Simulation summary

D8m pentatungsten trisilicide was studied in optB88-vdW//rev-vdW-DF2, where its formation energy equals -0.07 eV/atom. As measured, it has a formation enthalpy of -0.1741 eV/atom (tetragonal).
Within r²SCAN+rVV10//rev-vdW-DF2, CdI2-type vanadium diiodide (remark: not checked against measurements; open d shells are described poorly without a U) is found to have a formation energy (from solid V and I₂ gas) of -1.13 eV/atom.
Within rev-vdW-DF2, iridium(III) iodide (Fddd) (remark: not checked against measurements) is found to have a formation energy (from solid Ir and I₂ gas) of -0.42 eV/atom.
Within optB88-vdW//rev-vdW-DF2, Al$_5$Mo (P6$_3$22) is found to have a formation energy of -0.23 eV/atom.
Pt$_5$P$_2$ (C2/c) was studied in rev-vdW-DF2 (remark: not checked against measurements), where its formation energy (from solid Pt and black phosphorus) equals -0.38 eV/atom.
Within RPBE//rev-vdW-DF2, Ta$_5$B$_6$ (Cmmm) (remark: not checked against measurements) is found to have a formation energy of -0.78 eV/atom.
Ni23B6 (Fm-3m) was studied in RPBE//rev-vdW-DF2 (remark: not checked against measurements), where its formation energy equals -0.18 eV/atom.
m-hafnium oxide was studied in optB88-vdW//rev-vdW-DF2 (remark: not checked against measurements), where its formation energy equals -3.77 eV/atom. As measured, it has a formation enthalpy of -1144.7 kJ/mol (monoclinic, 298 K).
MoCl4 (P-31m) was studied in optB88-vdW//rev-vdW-DF2 (remark: not checked against measurements; has imaginary modes; open d shells are described poorly without a U), where its formation energy equals -1.07 eV/atom. In experiments on MoCl4 (phase not stated), the formation enthalpy is -479 kJ/mol (298 K).
B2 RhAl (Pm-3m) was studied in RPBE//rev-vdW-DF2, where its formation energy equals -1.06 eV/atom. In experiments on it, the formation enthalpy is -212.7 kJ/mol, or -1.102 eV/atom (powder, direct synthesis calorimetry).
nickel monoaluminide (Pm$\bar{3}$m) was studied in RPBE on rescaled r²SCAN geometries, where its formation energy equals -0.64 eV/atom. In experiments on it, the formation enthalpy is -118 kJ/mol.
Within RPBE//rev-vdW-DF2, palladium trifluoride (R$\bar{3}$c) (remark: not checked against measurements; counts from a falsely ferromagnetic state of an element; open d shells are described poorly without a U) is found to have a formation energy of -1.16 eV/atom. Experiment gives Pd2F6 (R-3) a formation enthalpy of -967.4 kJ/mol (298.15 K, fluorine bomb calorimetry).
Within rev-vdW-DF2, Ti$_8$C$_5$ (R$\bar{3}$m) (remark: not checked against measurements) is found to have a formation energy of -0.80 eV/atom.
Within r²SCAN+rVV10//rev-vdW-DF2, alpha-platinum(IV) iodide (remark: not checked against measurements) is found to have a formation energy (from solid Pt and I₂ gas) of -0.49 eV/atom.
Within rev-vdW-DF2, Al$_2$Hf$_3$ (P4$_2$/mnm) is found to have a formation energy of -0.33 eV/atom.
Within RPBE on r²SCAN geometries, TaSi2 (P6222) is found to have a formation energy of -0.44 eV/atom. As measured, it has a formation enthalpy of -28.5 kcal/mol (hexagonal, 298 K).